Calculated properties

NiIrGeSi (space group Pmc2₁), -1% uniaxial strain along [010]
functional: PBEsol
unit-cell edge length a: 3.455 Å
lattice constant b: 5.856 Å
lattice parameter c: 5.405 Å
ρ: 10.68 g/cc
mean NN distance: 2.352 Å
minimum distance from Ge to its nearest neighbors: 2.342 Å

tetragonal perovskite barium titanate, +2% biaxial strain in the (001) plane
functional: PBE
unit-cell edge length a: 4.071 Å
lattice parameter c: 4.093 Å
ρ: 5.709 g/cc
mean NN distance: 2.111 Å
minimum distance from Ba to its nearest neighbors: 2.826 Å
maximum first-shell Ba–neighbour separation r_max: 2.948 Å
measured: unstrained BaTiO3 (perovskite, P4mm): density = 6.02 g/cm³; unstrained BaTiO3 (tetragonal, P4mm): a = 3.992, c = 4.036 Å (bulk)

hcp Cd (space group P63/mmc), at 1.5 GPa
functional: PBEsol
unit-cell edge length a: 2.924 Å
lattice parameter c: 5.577 Å
ρ: 9.038 g/cc
mean NN distance: 2.924 Å
minimum distance from Cd to its nearest neighbors: 2.924 Å
maximum first-shell Cd–neighbour separation r_max: 3.260 Å
measured: Cd (hcp, P63/mmc) at ambient pressure: density = 8650 kg/m³, or 8.65 g/cm³ (293 K); Cd (hexagonal close packing, P63/mmc) at ambient pressure: a = 2.96 Å

Al₆AuGd₂Si₄ (space group R3̄m)
functional: PBE+U
unit-cell edge length a: 4.215 Å
lattice parameter c: 50.85 Å
measured: a = 4.175, c = 50.593 Å (293 K, diffraction)

1T-HfS2 (space group P-3m1), -0.5% biaxial strain in the (0001) plane
functional: PBE+D3(BJ)
unit-cell edge length a: 3.580 Å
lattice parameter c: 5.766 Å
ρ: 6.293 g/cc
mean NN distance: 2.532 Å
minimum distance from S to its nearest neighbors: 2.532 Å
maximum first-shell S–neighbour separation r_max: 2.532 Å
measured: unstrained HfS2 (P-3m1): density = 6.03 g/cm³; unstrained HfS2 (hexagonal, P-3m1): a = 3.64 Å

B3 zinc oxide, +1.5% uniaxial strain along [111]
functional: PBEsol
unit-cell edge length a: 4.568 Å
ρ: 5.674 g/cc
mean NN distance: 1.978 Å
minimum distance from Zn to its nearest neighbors: 1.978 Å
maximum first-shell Zn–neighbour separation r_max: 1.979 Å
mean strain normal to the load axis: -0.462 %
measured: unstrained ZnO (hexagonal, P63mc): density = 5606 kg/m³ (293 K); unstrained ZnO (zinc blende, F-43m): a = 4.463 Å

Hf2ZrC3 (space group Cmcm)
functional: PBE
unit-cell edge length a: 4.672 Å
lattice constant b: 14.02 Å
lattice parameter c: 4.673 Å
ρ: 10.51 g/cc
mean NN distance: 2.330 Å
minimum distance from C to its nearest neighbors: 2.327 Å

ordered Hf₀.₆Zr₀.₂Ti₀.₂N (space group Imm2), +0.75% biaxial strain in the (001) plane
functional: r²SCAN
unit-cell edge length a: 3.194 Å
lattice constant b: 4.520 Å
lattice parameter c: 15.79 Å
ρ: 10.85 g/cc
mean NN distance: 2.225 Å
minimum distance from Zr to its nearest neighbors: 2.252 Å

Sn₆O (space group P3̄1m)
functional: rev-vdW-DF2
unit-cell edge length a: 6.065 Å
lattice parameter c: 5.371 Å
ρ: 7.069 g/cc
mean NN distance: 2.486 Å

Fe₂BiAlO₆ (space group R3), at 3 GPa
functional: PBE
unit-cell edge length a: 5.233 Å
lattice parameter c: 13.99 Å
ρ: 6.660 g/cc
mean NN distance: 1.974 Å
mean distance between the aluminum site and the 6 closest atoms: 1.952 Å

PtCu2 (space group P-3m1)
functional: PBE
unit-cell edge length a: 2.705 Å
lattice parameter c: 6.366 Å
ρ: 13.26 g/cc
mean NN distance: 2.585 Å

CdGd₂P₂ (space group Cmc2₁)
functional: PBE+U
unit-cell edge length a: 3.990 Å
lattice constant b: 17.96 Å
lattice parameter c: 6.380 Å

Co₂K₂Si₂O₇ (space group P3̄1m)
functional: PBE+U
unit-cell edge length a: 5.145 Å
lattice parameter c: 6.656 Å

Cu₂AgPt (space group R3̄m), -0.8% uniaxial strain along [0001]
functional: PBE
unit-cell edge length a: 2.774 Å
lattice parameter c: 51.97 Å
ρ: 12.37 g/cc
mean NN distance: 2.684 Å
minimum distance from Pt to its nearest neighbors: 2.657 Å
maximum first-shell Pt–neighbour separation r_max: 2.774 Å

NiCoSi₄ (space group I4₁/amd), -0.8% uniaxial strain along [110]
functional: PBE
unit-cell edge length a: 5.366 Å
lattice parameter c: 10.78 Å
ρ: 4.921 g/cc
mean NN distance: 2.317 Å
minimum distance from Si to its nearest neighbors: 2.313 Å
maximum first-shell Si–neighbour separation r_max: 2.341 Å

SnZnTe₂ (space group P6̄m2)
functional: rev-vdW-DF2
unit-cell edge length a: 4.304 Å
lattice parameter c: 18.51 Å
ρ: 4.914 g/cc
mean NN distance: 2.762 Å

PdCo₂ (space group Immm), -1.5% biaxial strain in the (001) plane
functional: PBEsol
unit-cell edge length a: 2.551 Å
lattice constant b: 3.443 Å
lattice parameter c: 8.039 Å
ρ: 10.55 g/cc
mean NN distance: 2.463 Å
minimum distance from Pd to its nearest neighbors: 2.551 Å

InAl3N4 (space group Cm)
functional: PBE
unit-cell edge length a: 11.87 Å
lattice constant b: 3.227 Å
lattice parameter c: 5.615 Å
ρ: 4.396 g/cc
mean NN distance: 1.932 Å
conventional unit cell angle β: 117.8 degrees

grattarolaite (Fe3PO7) (space group R3m), -2.25% biaxial strain in the (0001) plane
functional: PBEsol
remark: not the ground state
unit-cell edge length a: 7.864 Å
lattice parameter c: 7.078 Å
ρ: 4.081 g/cc
mean NN distance: 1.735 Å
minimum distance from P to its nearest neighbors: 1.534 Å
maximum first-shell P–neighbour separation r_max: 1.572 Å
measured: unstrained Fe3PO7 (R3m): density = 4.06 g/cm³ (single crystal, 298 K, X-ray diffraction); unstrained Fe3PO7 (R3m): a = 8.004, c = 6.86 Å (powder, 295 K, synchrotron X-ray diffraction)

yttrium orthoaluminate (space group I4/mcm), at 16 GPa
functional: PBEsol
unit-cell edge length a: 5.059 Å
lattice parameter c: 7.303 Å
ρ: 5.824 g/cc
mean NN distance: 1.922 Å
mean distance between the yttrium site and the 4 closest atoms: 2.282 Å
measured: YAlO3 (Pnma) at ambient pressure: density = 5.37 g/cm³ (298 K, Ce-activated)

PbCoLiO₄ (space group Imma)
functional: PBE+U
unit-cell edge length a: 5.890 Å
lattice constant b: 6.626 Å
lattice parameter c: 8.644 Å

RuScP (space group P6̄2m)
functional: PBE
unit-cell edge length a: 6.561 Å
lattice parameter c: 3.633 Å
ρ: 6.511 g/cc
mean NN distance: 2.534 Å
minimum distance from P to its nearest neighbors: 2.419 Å
maximum first-shell P–neighbour separation r_max: 2.695 Å

LiNiOS (space group R3m), at 16 GPa
functional: PBEsol
unit-cell edge length a: 2.936 Å
lattice parameter c: 15.37 Å
ρ: 4.937 g/cc
mean NN distance: 1.990 Å
minimum distance from Ni to its nearest neighbors: 2.020 Å
maximum first-shell Ni–neighbour separation r_max: 2.146 Å

RbHoFeF6 (space group Imma)
functional: PBE+U
unit-cell edge length a: 7.638 Å
lattice constant b: 8.175 Å
lattice parameter c: 11.35 Å

PdPtSe₄ (space group P2₁/c), -2% uniaxial strain along [001]
functional: rev-vdW-DF2
unit-cell edge length a: 7.914 Å
lattice constant b: 5.789 Å
lattice parameter c: 5.802 Å
ρ: 7.713 g/cc
mean NN distance: 2.432 Å
minimum distance from Pt to its nearest neighbors: 2.440 Å

Mo₂GaLiO₈ (space group P1̄)
functional: r²SCAN
unit-cell edge length a: 6.718 Å
lattice constant b: 7.089 Å
ρ: 4.215 g/cc
mean NN distance: 1.798 Å
minimum distance from Li to its nearest neighbors: 1.969 Å
maximum first-shell Li–neighbour separation r_max: 2.232 Å
measured: a = 6.723, b = 7.098, c = 7.258 Å (single crystal, 293 K, single-crystal diffraction, on the paper's own axes); Mo2GaLiO8 (phase not stated): density = 4.13 g/cm³ (single crystal)

ordered In₀.₅Al₀.₅As (space group P3m1), +3.6% uniaxial strain along [0001]
functional: PBEsol
unit-cell edge length a: 4.119 Å
lattice parameter c: 28.32 Å
ρ: 4.657 g/cc
mean NN distance: 2.539 Å
minimum distance from Al to its nearest neighbors: 2.505 Å
maximum first-shell Al–neighbour separation r_max: 2.523 Å

PdAu2Cu (space group P3m1), at 8 GPa
functional: r²SCAN
unit-cell edge length a: 2.770 Å
lattice parameter c: 8.994 Å
ρ: 15.67 g/cc
mean NN distance: 2.643 Å
mean distance between the copper site and the 12 closest atoms: 2.693 Å

ordered Ge₀.₇₅Si₀.₂₅O₂ (space group P2/m), +2.4% biaxial strain in the (010) plane
functional: PBEsol
unit-cell edge length a: 4.479 Å
lattice constant b: 2.807 Å
lattice parameter c: 8.981 Å
ρ: 5.500 g/cc
mean NN distance: 1.853 Å
minimum distance from O to its nearest neighbors: 1.817 Å

Ge₂Si (space group P3̄m1)
functional: PBEsol
unit-cell edge length a: 3.960 Å
lattice parameter c: 9.689 Å
ρ: 4.374 g/cc
mean NN distance: 2.402 Å

ZrAl₂CaO₆ (space group R32), at 1.5 GPa
functional: PBEsol
unit-cell edge length a: 5.197 Å
lattice parameter c: 12.48 Å
ρ: 4.800 g/cc
mean NN distance: 1.928 Å
minimum distance from Al to its nearest neighbors: 1.848 Å
maximum first-shell Al–neighbour separation r_max: 1.921 Å

V₂NbGe₂ (space group P4/mbm)
functional: PBE
unit-cell edge length a: 6.813 Å
lattice parameter c: 3.270 Å